Simulation summary

| Compound | Symmetry | System | Method | Remark | Result | experiment |
|---|---|---|---|---|---|---|
| TaIrNiAl | P4mm | - | SevenNet-0 (machine-learned potential) | doubtful: it relaxed to a cell whose proportions differ from the given one's by over 8% | elastic constant C44 67.84 GPa; Poisson's ratio (Hill average) 0.378; longitudinal speed of sound in a polycrystal 4.123 km/s; transverse speed of sound in a polycrystal 1.829 km/s; elastic Debye temperature 254.4 K | - |
| fluorite-type LuH2 | Fm-3m | - | GGA-PBE | doubtful | density of states within about 0.4 eV of the Fermi level 0.181 states/eV per atom | - |
| zincblende HgSe | - | - | GGA-PBEsol | - | computed band gap 0.0 eV | band gap 0.0 eV (zero-gap material) |
| gray antimony (Sb) | - | at 2 gigapascals | GGA-PBEsol | - | volume 29 Å³/atom | Sb (R-3m) at ambient pressure: volume 30.14 Å³/atom (diffraction) |
| ordered Cd0.25Hg0.75Te | P-43m | - | PET-OMAD-S (machine-learned potential) | - | shear modulus (Hill average) 9.81 GPa; Young's modulus (Hill average) 27.10 GPa; highest zone-centre vibration of the computed cell 142.4 cm⁻¹; energy of mixing from CdTe and HgTe in the F-43m structure 2.741 meV/atom; Poisson's ratio (Hill average) 0.382; longitudinal speed of sound in a polycrystal 2.639 km/s | - |
| otavite (CdCO3) | R-3c | - | GGA-PBEsol | doubtful | mean lattice thermal conductivity at 300 K 4.323 W/(m K); mean lattice thermal conductivity at 300 K with a single isotope of each element 4.362 W/(m K) | - |
| Nb2VN3 | P-6m2 | - | RPBE | - | formation energy -1.1 eV/atom | - |
| CaAs2O6 | P-31m | - | GGA-PBEsol | - | formation energy -1.9 eV/atom | - |
| ordered Cd0.5Hg0.5Te | P3m1 | - | GGA-PBEsol | without LO-TO splitting | highest zone-center phonon frequency 143 cm-1 | - |
| β-tin Si | - | - | GGA-PBEsol | without LO-TO splitting | highest zone-center phonon frequency 328 cm-1 | Si (Fd-3m): highest zone-centre phonon 521 cm⁻¹ (at room temperature, by Raman spectroscopy) |
| chalcopyrite CuGaTe2 | I-42d | - | GGA-PBEsol | - | elastic constant C33 78.34 GPa; elastic constant C44 35.50 GPa; Poisson's ratio (Hill average) 0.295; longitudinal speed of sound in a polycrystal 3.900 km/s; transverse speed of sound in a polycrystal 2.102 km/s; elastic Debye temperature 233.4 K | longitudinal speed of sound 3.98 km/s (roughly, by ultrasonic pulses), transverse speed of sound 2.115 km/s (polycrystal, ultrasonic pulse-echo), Debye temperature 183 K (chalcopyrite) |
| ordered Ge0.25Si0.75 | P-4m2 | - | r²SCAN | - | lattice constant a 3.884 Å; lattice constant c 5.485 Å; density 3.149 g/cm³; mean distance to the nearest neighbour 2.369 Å; shortest distance from Ge to its first shell of neighbours 2.393 Å; longest distance from Ge to its first shell of neighbours 2.393 Å | - |